Mg3HfIn4 (C2/m, no. 12), lead-for-magnesium substitution (PbMg) (next to 4 Hf and 8 In), 1 in 12
functional: PBEsol
lattice parameter a: 6.255 Å
cell parameter along the b axis: 6.251 Å
c-axis lattice parameter: 9.466 Å
avg. dopant–NN distance (12 neighbors): 3.163 Å
relative change in volume per atom: 1.137 %

Ti2Sn3S6Se4 (P3m1, no. 156)
functional: r2SCAN+D3(BJ)
lattice parameter a: 3.630 Å
c-axis lattice parameter: 29.94 Å

TaNb2CN2 (P3m1, no. 156), oxygen-for-carbon substitution (OC) (site 1 of 2), 1 in 8
functional: r²SCAN
lattice parameter a: 2.997 Å
c-axis lattice parameter: 16.64 Å
avg. dopant–NN distance (6 neighbors): 2.249 Å
relative change in volume per atom: -0.077 %

MgSiO3 post-perovskite (Cmcm), Nb substituting for Mg, 1 in 12
functional: HSE06
lattice parameter a: 2.684 Å
cell parameter along the b axis: 9.229 Å
c-axis lattice parameter: 6.653 Å
avg. dopant–NN distance (8 neighbors): 2.268 Å
relative change in volume per atom: 1.898 %

Y6Ge2SbSe3 (P-1, no. 2)
functional: r²SCAN
lattice parameter a: 4.174 Å
cell parameter along the b axis: 8.371 Å
c-axis lattice parameter: 9.327 Å

MgCe (Pm-3m)
functional: PBEsol
lattice parameter a: 3.770 Å
measured: a = 3.906 Å (CsCl type)

cubic BZO
functional: PBEsol
lattice parameter a: 4.181 Å
measured: a = 4.193 Å (cubic perovskite)

Mn2Fe5Co (I4mm, no. 107)
functional: PBEsol
lattice parameter a: 3.926 Å
c-axis lattice parameter: 11.20 Å
mass density: 8.618 g/cm3
avg. NN distance rNN: 2.404 Å
minimum distance between any two atoms: 2.396 Å

Ti2Ru3Ir3Al4 (Imm2, no. 44), rhodium-for-iridium substitution (RhIr) (next to 6 Al, 4 Ir, 2 Ru and 2 Ti), 1 in 6
functional: r²SCAN
lattice parameter a: 4.244 Å
cell parameter along the b axis: 4.270 Å
c-axis lattice parameter: 18.15 Å
avg. dopant–NN distance (14 neighbors): 2.793 Å
relative change in volume per atom: -0.076 %

TaMoAs2 (P-3m1, no. 164), titanium-for-molybdenum substitution (TiMo), 1 in 9
functional: r²SCAN
lattice parameter a: 3.366 Å
c-axis lattice parameter: 6.832 Å
avg. dopant–NN distance (6 neighbors): 2.556 Å
relative change in volume per atom: 0.232 %

Cd8SeTe7 (R3m, no. 160), chlorine-for-tellurium substitution (ClTe) (site 5 of 7), 3.57% Cl
functional: r²SCAN
lattice parameter a: 4.602 Å
c-axis lattice parameter: 90.08 Å
avg. dopant–NN distance (4 neighbors): 2.833 Å
relative change in volume per atom: 0.023 %

Ni3Sn-type Ti3In
functional: PBEsol
lattice parameter a: 5.827 Å
c-axis lattice parameter: 4.729 Å
measured: a = 5.89 Å (D0_19 (Ni3Sn type), 298 K, X-ray diffraction)

powellite (calcium molybdenum oxide), rhodium-for-calcium substitution (RhCa), 1 in 8
functional: HSE06
lattice parameter a: 5.231 Å
c-axis lattice parameter: 11.36 Å
avg. dopant–NN distance (8 neighbors): 2.423 Å
relative change in volume per atom: -1.206 %

B20 PdAl, gold-for-palladium substitution (AuPd), 1 in 16
functional: r²SCAN
lattice parameter a: 4.875 Å
avg. dopant–NN distance (13 neighbors): 2.818 Å
relative change in volume per atom: 0.617 %

monoclinic WO3 (P21/c)
functional: PBEsol
lattice parameter a: 7.633 Å
cell parameter along the b axis: 7.511 Å
c-axis lattice parameter: 10.78 Å
angle between the a and c axes of the conventional cell: 134.8 deg
measured: a = 7.297, b = 7.528, c = 7.68 Å (monoclinic, powder, P21/n setting, XRD Rietveld refinement, on the paper's own axes)

ScTe2 (C2/m, no. 12), tungsten-for-scandium substitution (WSc), 1 in 10
functional: r²SCAN
lattice parameter a: 7.180 Å
cell parameter along the b axis: 13.60 Å
c-axis lattice parameter: 3.988 Å
avg. dopant–NN distance (8 neighbors): 2.925 Å
relative change in volume per atom: -1.735 %

LaGa3 (C2/m, no. 12), zinc-for-gallium substitution (ZnGa) (site 3 of 3), 1 in 24
functional: r²SCAN
lattice parameter a: 11.52 Å
cell parameter along the b axis: 4.261 Å
c-axis lattice parameter: 7.298 Å
avg. dopant–NN distance (5 neighbors): 2.598 Å
relative change in volume per atom: -0.235 %

In2Al2NP3 (P3m1, no. 156)
functional: r²SCAN
lattice parameter a: 3.857 Å
c-axis lattice parameter: 12.71 Å
mass density: 3.962 g/cm3
avg. NN distance rNN: 2.305 Å
minimum distance between any two atoms: 2.169 Å

MgSc2Zr (P4/mmm), Ti substituting for Zr, 1 in 8
functional: r²SCAN
lattice parameter a: 3.269 Å
c-axis lattice parameter: 8.833 Å
avg. dopant–NN distance (12 neighbors): 3.169 Å
relative change in volume per atom: -0.909 %

V3SnO8 (P1)
functional: HSE06
lattice parameter a: 3.776 Å
cell parameter along the b axis: 6.440 Å
c-axis lattice parameter: 6.543 Å

Ca2MnSbO6 (C2/m)
functional: r²SCAN
remark: not the ground state
lattice parameter a: 9.644 Å
cell parameter along the b axis: 5.400 Å
c-axis lattice parameter: 5.393 Å

cubic Y2O3 (Ia-3), Au substituting for Y (site 1 of 2), 1 in 16
functional: PBEsol
lattice parameter a: 10.53 Å
avg. dopant–NN distance (6 neighbors): 2.259 Å
relative change in volume per atom: -0.416 %

NbPo2H (R3m)
functional: HSE06+D3
lattice parameter a: 3.630 Å
c-axis lattice parameter: 22.41 Å
mass density: 9.972 g/cm3
avg. NN distance rNN: 2.494 Å
mean interlayer spacing ⟨d⟩: 7.472 Å

RbZn2BO3Br2 (R32, no. 155), sulfur-for-bromine substitution (SBr), 1 in 8
functional: r²SCAN
lattice parameter a: 4.978 Å
c-axis lattice parameter: 29.43 Å
mean separation between the doped site and its nearest neighbour (NN): 2.241 Å
relative change in volume per atom: -0.402 %